Within PET-MAD-S 1.6+D3(BJ) (machine-learned potential), Mo4SSe7 (Pm) ((001) plane strained biaxially by -1.5%) is found to have an E(ε) − E(0) of 5.647 meV per atom and an average in-plane normal stress (+ tensile, − compressive) of -3.071 GPa.
YGaN2 (P3m1) ((0001) plane strained biaxially by +1.2%) was studied in r²SCAN (remark: doubtful: it includes the strain energy of another functional's geometry), where its E(ε) − E(0) equals 0.954 meV per atom.
Experimentally, ZnSe (F-43m) has a volume of 22.55 Å³/atom (diffraction). Within PBE, ZnSe (P6_3mc) is found to have a mean atomic volume of 24 Å³ per atom.
Ti5Co11 (P4mm) was studied in PBEsol, where its net spin moment equals 0.4 μ_B/atom.
ScAlN2 (P3m1) ((0001) plane strained biaxially by -3%) was studied in PBE, where its lowest q = 0 optical phonon frequency ν_opt (minus sign if imaginary) equals 178.9 cm⁻¹ and its average high-frequency dielectric constant equals 5.841.
HgZnS2 (P6_3mc) (uniaxial strain ∥ [11-20]: +1.6%) was studied in HSE06@PBE, where its computed E_g (direct) equals 1.337 eV.
Within MS2, MnMoN2 (P-6m2) (lattice parameters set to WMoN2 values) is found to have a net spin moment of 1.2 μ_B/atom.
Lu2InGaSe6 (P-3m1) was studied in r²SCAN, where its mean atomic volume equals 28 Å³ per atom.